Computed values

We ran r²SCAN on FePdCo₂ (P2₁/m) (remark: doubtful: it includes the strain energy of another functional's geometry) and found that its formation enthalpy is 0.04 eV/atom.
We ran r²SCAN on TiPtN₂ (R3̄m) and found that its V/N is 10.5 Å3/atom.
We ran GGA-PBEsol on MoW₂Nb₂ (Cm) (ε_biax = -3% in the (001) plane) and found that its V/N is 15.8 Å3/atom.
We ran r2SCAN+rVV10 on a sheet of SnSSe (remark: doubtful) and found that its electron affinity is 5.33 eV.
When Sn₄SSe₅Te₂ (P3m1) is calculated with PBE+D3(BJ), the length of lattice vector a is 3.862 angstrom, the c is 24.46 angstrom, the density is 6.081 g/cm3, the average nearest-neighbor distance ⟨d_NN⟩ is 2.760 angstrom, the minimum distance from Te to its nearest neighbors is 2.931 angstrom and the longest Te–X distance (X = first-shell neighbor) is 2.945 angstrom.
We ran GGA-PBE on Pb₄ZnSSe₄ (I4mm) and found that its formation enthalpy is -0.49 eV/atom.
We ran GGA-PBEsol on Mg2ZnO3 (Immm) (+1.5% biaxial strain in the (001) plane) and found that its CBM effective mass is 0.29 mₑ.
We ran vdW-DF-C09 on hafnium nitride (P6₃/mmc) and found that its V/N is 11.5 Å3/atom. Measurements on HfN (Fm-3m) find a volume of 11.53 Å³/atom (diffraction).
We ran SevenNet-l3i5 (machine-learned potential) on Pt2TlS3 (P-3m1) (-1.5% biaxial strain in the (0001) plane) and found that its V/N is 22.9 Å3/atom.
When Sn₅In₂ (C2/m) (+2% axial strain in the [100] direction) is calculated with RPBE, the DOS near E_F (about ±0.2 eV) is 0.507 states/eV per atom.
When Ti₂SnBa₃O₉ (P4/mmm) (-1.6% axial strain in the [001] direction) is calculated with GGA-PBE, the avg. transverse strain ε_T is 0.433 %.
When germanium telluride (P6₃/mmc) is calculated with GGA-PBEsol, the bulk modulus is 54 GPa. When GeTe (R3m) is measured, the bulk modulus is 35 GPa (synchrotron powder XRD in a diamond anvil cell).
We ran GGA-PBEsol on SnAs2S2Te2 (I-4m2) and found that its DOS near E_F (about ±0.2 eV) is 0.604 states/eV per atom.
We ran r²SCAN on B₂NAs (P3̄m1) and found that its DOS near E_F (about ±0.2 eV) is 0.248 states/eV per atom and its average band velocity magnitude at E_F is 9.321 10⁵ m/s.
We ran GGA-PBEsol on Al₄PAs₃ (Pmm2) (ε_biax = +1.5% in the (001) plane) and found that its direction-averaged hole mass m_h (harmonic mean) is 0.247 mₑ, its E(ε) − E(0) is 3.359 meV atom⁻¹ and its average of the two in-plane principal stresses (tension taken as positive) is 1.595 GPa.
When calcium hydride (P4₂/mnm) (external pressure of 16 GPa) is calculated with PET-MAD-S 1.6+D3(BJ) (machine-learned potential), the V/N is 11.2 Å3/atom. In the lab, CaH2 (Pnma) at ambient pressure shows a volume of 12.25 Å³/atom (150 K, diffraction).
When KScHf2O6 (Amm2) is calculated with r²SCAN, the V/N is 13.8 Å3/atom.
When ZnAgMn₆N₂ (P4/mmm) is calculated with GGA-PBEsol, the V/N is 10.9 Å3/atom.
We ran revTPSS on Mo₅W₃N₈ (P3̄m1) (ε_biax = -3% in the (0001) plane) and found that its theoretical electronic band gap is 0.00 eV.
When SnInAg₂ (P3m1) is calculated with GGA-PBEsol, the V/N is 21.0 Å3/atom.
We ran PET-OMAD-S (machine-learned potential) on SnGe₂ (P3m1) and found that its V/N is 26.6 Å3/atom.
When epsilon-molybdenum trioxide (+1.6% axial strain in the [010] direction) is calculated with DFT-LDA, the E(ε) − E(0) is 2.471 meV atom⁻¹ and the uniaxial tensile stress (negative in compression) is 4.228 GPa.
We ran GGA-PBE on Ga₈Rh₇Cr₈Sc₆ (Fm3̄m) and found that its V/N is 15.9 Å3/atom.
When GaIn₂Cu₃Se₆ (P4̄m2) (ε_biax = +0.5% in the (001) plane) is calculated with PBE0, the theoretical E_g (direct) is 1.400 eV.